{"compound": "TlSrLaWO6", "space_group": "F-43m", "method": "HSE06@PBE", "calculated band gap [eV]": 3.56}
{"compound": "Li₂CdSiTe₄", "space_group": "I4̄", "method": "r2SCAN", "calculated band gap [eV]": 2.05}
{"compound": "Au5HCl4", "space_group": "I4/mmm", "system": "on the lattice of Au5HBr4", "method": "r2SCAN+D3(BJ)", "calculated band gap [eV]": 0.56}
{"compound": "ZrSiO₄", "space_group": "Cmmm", "experiment": "ZrSiO4 (body-centred tetragonal, I41/amd): band gap = 6.5 eV (approximate experimental value)", "method": "HSEsol", "calculated band gap [eV]": 2.95}
{"compound": "Zr-Mo-Ga-Sn compound Zr₃Mo₃GaSn", "space_group": "R3", "system": "at p = 12 GPa", "method": "PBEsol", "calculated band gap [eV]": 0.00}
{"compound": "GaB3N2P2", "space_group": "P21/m", "method": "r2SCAN+rVV10", "remark": "doubtful: the gap is so narrow that the bands may be crossed or inverted", "calculated band gap [eV]": 0.13}
{"compound": "gallium aluminum nitride (GaAlN₂)", "space_group": "P3m1", "method": "HSE06@PBE", "calculated band gap [eV]": 4.22}
{"compound": "Si3C", "space_group": "P3m1", "method": "GFN1-xTB (tight binding)", "calculated band gap [eV]": 0.00}
{"compound": "rubidium potassium chloride (Rb₂K₃Cl₅)", "space_group": "C2/m", "method": "HSE06", "calculated band gap [eV]": 6.39}
{"compound": "sodium nitride (NaN₃)", "space_group": "C2/m", "system": "at p = 4.5 GPa", "method": "GW (G₀W₀@PBE)", "calculated band gap [eV]": 7.84}
{"compound": "rock-salt NaF", "space_group": "Fm-3m", "system": "-0.75% biaxial strain in the (111) plane", "experiment": "unstrained NaF (Fm-3m): band gap = 11.5 eV", "method": "GW (G₀W₀@PBE)", "calculated band gap [eV]": 10.69}
{"compound": "MnSTe", "space_group": "P6̄m2", "system": "in the ReSTe lattice", "method": "rev-vdW-DF2", "calculated band gap [eV]": 0.00}
{"compound": "Pb₂OTe", "space_group": "P4̄m2", "method": "rev-vdW-DF2", "calculated band gap [eV]": 0.00}
{"compound": "ferroelectric NaNO₂", "system": "uniaxial strain ε = +1.6% along [001]", "experiment": "unstrained NaNO2 (Imm2): optical gap = 3.14 eV (293.15 K, optical absorption edge)", "method": "GLLB-SC", "calculated band gap [eV]": 4.55}
{"compound": "gallium aluminum selenide (Ga₅Al₃Se₈)", "space_group": "P3m1", "system": "+2% biaxial strain parallel to (0001), zero out-of-plane strain", "method": "HSE06@PBE", "calculated band gap [eV]": 1.63}
{"compound": "BaTiO₂S", "space_group": "P4/mmm", "method": "GW (G₀W₀@PBEsol)", "calculated band gap [eV]": 1.70}